- Nb2V2C3 (C2/m): GGA-PBEsol frequency of the lowest Γ-point optical mode (negative values denote imaginary frequencies) 194.6 cm^-1
- Lu2AsTe (P6_3/mmc), cell parameters taken from Sc2AsTe: GGA-PBEsol bulk elastic modulus 117 GPa
- HfFe4Al8 (I4/mmm), at 10 GPa: GGA-PBEsol DOS near EF (about ±0.4 eV) 0.520 states/eV per atom, spin polarization P close to the Fermi level -9.32 %, highest spin magnetic moment among all atomic sites 1.141 Bohr magnetons, magneto-crystalline anisotropy energy per atom (positive values indicate an easy axis) -0.116 meV/atom, K_MCA (> 0 for an easy axis) -1.446 MJ/m³, orbital moment of the most magnetic element 0.024 Bohr magnetons
- WOBr2I2 (P-1), P-1 order with 71% unlike pairs: r²SCAN+rVV10 conduction-band effective mass 0.44 m_0
- Ba2IrO4 (barium iridium oxide) (I4/mmm): r²SCAN bulk elastic modulus 127 GPa
- FeCuC5N6O (I4mm): PBEsol+U total magnetic moment per atom 0.1 Bohr magnetons per atom
- Sr2PbO2S2 (C2/m): r²SCAN formation energy -1.9 eV per atom
- beta-GaS (P63/mmc), +4.5% shear strain between [11-20] and [1-100]: HSE06+D3 calculated minimum direct energy gap 2.783 eV, hole effective mass (harmonic mean over directions) 0.543 m_0, energy difference ΔE with respect to the unstrained lattice 6.180 meV/atom, shearing stress 2.006 GPa; vs experiment: unstrained GaS (P63/mmc): smallest direct gap 3.05 eV
- MgFePd6 (P4/mmm), +1% biaxial strain in the (001) plane: MVS total magnetic moment per atom 0.6 Bohr magnetons per atom
- rock-salt SnTe (Fm-3m), -0.8% uniaxial strain along [001]: r²SCAN energy difference ΔE with respect to the unstrained lattice 0.863 meV/atom, uniaxial stress (tension positive) -1.063 GPa
- Ag2Cr2TiSe6 (silver chromium titanium selenide) (P-31m): r²SCAN total magnetic moment per atom 0.5 Bohr magnetons per atom
- CoAg2Cu3 (P3m1): MACE-MPA-0 (machine-learned potential) cell volume per atom 14 Å³/atom